Simulation summary

scandium copper gallium oxide (ScCu3Ga2O6) (space group P-3m1, no. 164); PET-MAD-S 1.6 (machine-learned potential); C44: 29.64 GPa; Voigt-Reuss-Hill Poisson ratio ν_VRH: 0.336; aggregate compressional wave velocity VP: 6.491 km s⁻¹; polycrystalline transverse sound velocity: 3.224 km s⁻¹; Debye temperature from elastic constants: 477.1 K
V2Ta2CN3 (space group P3m1, no. 156); r²SCAN; ρ: 10.88 g/cm³; mean nearest-neighbour distance: 2.134 Å; cell parameter a: 2.876 Å; c lattice constant: 11.03 Å; average V-site bond length (6 nearest neighbors): 2.110 Å
ordered Hg0.5Cd0.5Se0.75Te0.25 (space group Pm, no. 6); Stillinger-Weber (force field); shear modulus (VRH average): 21.73 GPa; VRH-averaged elastic modulus E: 56.84 GPa; Voigt-Reuss-Hill Poisson ratio ν_VRH: 0.308; aggregate compressional wave velocity VP: 3.343 km s⁻¹; polycrystalline transverse sound velocity: 1.762 km s⁻¹; Debye temperature from elastic constants: 190.1 K
gallium aluminum nitride (GaAl2N3) (space group P4/nmm, no. 129), +2.4% biaxial strain parallel to (110), zero out-of-plane strain; TASK; theoretical band gap: 3.22 eV [experimental value: GaAl2N3 (alloy, P63mc): band gap 4.87 eV (film, optical transmittance and reflectance)]
titanium platinum nickel germanide (Ti2PtNiGe2) (space group R3m, no. 160); GGA-PBEsol; bulk modulus: 162 GPa
magnesium cadmium selenide (MgCd2Se3) (space group Cmc2_1, no. 36); HISS; lowest q = 0 optical phonon frequency ν_opt (minus sign if imaginary): 42.07 cm⁻¹
NiSn2 (space group Fm-3m); LDA; bulk modulus: 109 GPa
LiNbO3-type zinc metatitanate (space group R3c, no. 161), ε_biax = -3% in the (0001) plane; r²SCAN; strain-induced change in total energy: 23.92 meV per atom; avg. in-plane stress (+ = tension): -12.67 GPa
stannic fluoride (SnF4) (space group I-43m, no. 217), external pressure of 6 GPa; HSE06+D3; cell volume per atom: 11.7 Å³ per atom [experimental value: SnF4 (I4/mmm) at ambient pressure: volume 13.01 Å³/atom (diffraction)]
ordered Sc0.5Ga0.25Al0.25N (space group I-4, no. 82), +2.4% biaxial strain parallel to (001), zero out-of-plane strain; r²SCAN; theoretical band gap: 3.15 eV
Pb4CdTe5 (space group I4/m); BLYP (remark: doubtful: the gap is so narrow that the bands may be inverted); hole effective mass (harmonic mean over directions): 0.270 mₑ
Ti6Ga2N (space group I4/mmm); GGA-PBEsol; cell parameter a: 5.751 Å; c lattice constant: 7.869 Å; ρ: 5.623 g/cm³; mean nearest-neighbour distance: 2.227 Å
barium manganese tungsten oxide (BaMnWO6) (space group P312, no. 149), [11-20] axis strained uniaxially by -1%; HSEsol; theoretical band gap: 3.63 eV
HgPb3STe3 (space group Pm, no. 6); PET-OMAD-S (machine-learned potential); formation energy from the elements: -0.22 eV atom⁻¹
Pd2AuCu (space group P4/mmm); PET-OMat-S (machine-learned potential); shear modulus (VRH average): 39.65 GPa; VRH-averaged elastic modulus E: 109.1 GPa; C11: 172.5 GPa; C12: 128.2 GPa; C13: 133.3 GPa; C33: 177.4 GPa
barium tantalum oxide (Ba5Ta4O15) (space group P-3m1, no. 164); r²SCAN (remark: without LO-TO splitting); highest phonon wavenumber at q = 0 (without LO–TO splitting): 863 cm⁻¹